First-principles data

- triclinic sodium manganese fluoride (NaMnF$_3$) (space group P1): r2SCAN meta-GGA energy above the convex hull of competing phases 24 meV/atom
- KCrCl3 (space group C2/c), element: Cr: r2SCAN+U+V (U and V by linear response) r2SCAN+U+V max. site moment 3.49 Bohr magnetons
- Sr3Fe2O5I2 (space group I4/mmm): r2SCAN meta-GGA formation energy -2.29 eV atom⁻¹
- orthorhombic intermetallic Ba$_2$Pd$_4$GaSn (space group Pmm2): r2SCAN meta-GGA ρ 7.44 g cm⁻³, energy above the convex hull of competing phases 17 meV/atom, cohesive energy 4.06 eV atom⁻¹, electronic density of states at the Fermi level N(E$_F$) 0.38 per eV per atom
- cubic strontium chromium oxide (SrCr$_3$O$_4$) (space group Pm$\bar{3}$n): r2SCAN+U formation energy -2.18 eV atom⁻¹
- Li2CaHfF8 (space group I-4): HSE06 hybrid DFT net spin moment 0.00 μB/atom
- Tl4WO5 (space group F-43m): r2SCAN meta-GGA mean atomic volume 29.6 Å³/atom
- rhombohedral intermetallic Sc$_3$Ni$_2$Cu$_5$Zn$_4$ (space group R$\bar{3}$m): r2SCAN meta-GGA formation energy -0.26 eV atom⁻¹
- monoclinic cesium mercury chloride (CsHg$_5$Cl$_{11}$) (space group C2/m): r2SCAN+rVV10 mean atomic volume 27.7 Å³/atom [expt.: volume = 28.81 Å³/atom (diffraction)]
- tetragonal lithium manganese nitride (LiMn$_4$N$_4$) (space group I4/m): r2SCAN meta-GGA largest atomic magnetic moment 2.71 Bohr magnetons, net magnetization 0.00 T, abs(P(E$_F$)) 0.0 %, E(lowest non-FM order) − E(FM) -284 meV per magnetic atom
- AuIn2 (space group R-3m): r2SCAN, from the Fermi surface average plasma frequency 4.28 eV
- triclinic P$_2$Cl$_5$OF (space group P$\bar{1}$): r2SCAN+D4 ρ 2.04 g cm⁻³, energy above the convex hull of competing phases 12 meV/atom
- orthorhombic silver tantalum sulfide (AgTaS$_3$) (space group Cmcm): GLLB-SC theoretical offset of the lowest direct bandgap above the fundamental bandgap with the GLLB-SC functional 0.36 eV
- PbF4 (space group I4/mmm): r2SCAN+rVV10 ρ 6.66 g cm⁻³, energy above the convex hull of competing phases 33 meV/atom, cohesive energy 3.40 eV atom⁻¹ [expt.: density = 6.7 g/cm³ (tetragonal, 298 K), cohesive energy = 3.02 eV per atom (heats of formation)]
- tetragonal Tl$_2$IBr (space group P4/mmm): r2SCAN+rVV10 formation energy -0.79 eV atom⁻¹
- monoclinic strontium tin vanadium oxide (Sr$_4$Sn$_3$VO$_{12}$) (space group P2$_1$/c): r2SCAN+U ρ 6.15 g cm⁻³, energy above the convex hull of competing phases 22 meV/atom